HSE12s gives Zr3CrO [Cmcm] a theoretical band gap of 0.00 eV.
r2SCAN+rVV10 gives IrNi3 [P4/mmm] a theoretical band gap of 0.00 eV.
HISS gives an isolated sheet of copper sulphate (CuSO4) [#11] (3-layer stack) (remark: not the ground state) a theoretical band gap of 4.47 eV.
HSE06 gives a (11-20)-oriented surface of Ga3 In1 N2 Sb2 [#160] (7.6 Å slab) a theoretical band gap of 0.51 eV.
HSE06 predicts that a (11-20) slab of As2 Ir1 La1 (thickness t ≈ 10 Å (ordered-cell indices), Y substitution at the outermost La sites) has a theoretical band gap of 0.00 eV.
r2SCAN+D3(BJ)-ATM predicts that N4 Nb2 Ti1 Zr1 [#156] has a theoretical band gap of 0.00 eV.
LDA predicts that the (100) surface of CuSn4 [P4/nbm] (9.4 Å film) has a theoretical band gap of 0.00 eV.
HSE06 gives the (100) surface of Fe8Pt [I4/mmm] (12.8 Å film) a theoretical band gap of 0.00 eV.
SCAN+rVV10 gives Cs2 Ge3 Te5 [#12] a theoretical band gap of 0.00 eV.
optB88-vdW predicts that TeO3 [C2/m] has a theoretical band gap of 2.46 eV. When TeO3 (VF3-type rhombohedral (phase I, beta-TeO3), R-3c) is measured, the band gap is 3.25 eV (powder).
HISS predicts that a (110)-oriented surface of Cu2 F6 La1 [#12] (3.7 Å slab) has a theoretical band gap of 0.55 eV.
r2SCAN gives Co4 Ru2 Ta1 W1 [#99] a theoretical band gap of 0.00 eV.
HSE06 gives the (100) surface of Au3Ag4 [C2/m] (12.3 Å film) a theoretical band gap of 0.00 eV.
r2SCAN gives Cu3 Si2 Sr1 [#194] a theoretical band gap of 0.00 eV.
HSE06 predicts that a (100)-oriented surface of Hg1 Mg2 Te5 Zn2 [#44] (6.7 Å slab) has a theoretical band gap of 2.52 eV.
HSE06 predicts that Ga4 Se1 Te5 [#1] has a theoretical band gap of 1.57 eV.
HISS predicts that a (001)-oriented surface of Ag2 Na2 Se4 Th1 [#12] (20.8 Å slab) has a theoretical band gap of 2.37 eV.
r2SCAN predicts that a (110)-oriented surface of La5 N1 S4 [#139] (11.5 Å slab) has a theoretical band gap of 0.00 eV.
HSE03 predicts that Au4 Sc1 [#87] has a theoretical band gap of 0.00 eV.
HSE06 predicts that the (100) surface of Zr2TaSi2 [P4/mbm] (10.2 Å film) has a theoretical band gap of 0.00 eV.
HSE06 predicts that a (11-20)-oriented surface of N1 Sn1 Ti2 [#194] (4.7 Å slab) has a theoretical band gap of 0.00 eV.
HSE06 gives Ag1 Au1 C4 K2 [#47] a theoretical band gap of 3.27 eV.
LDA gives Ba1 Ga2 Mg5 [#71] a theoretical band gap of 0.00 eV.
rev-vdW-DF2 predicts that O6 Pd1 Pt1 Se2 [#2] has a theoretical band gap of 0.89 eV.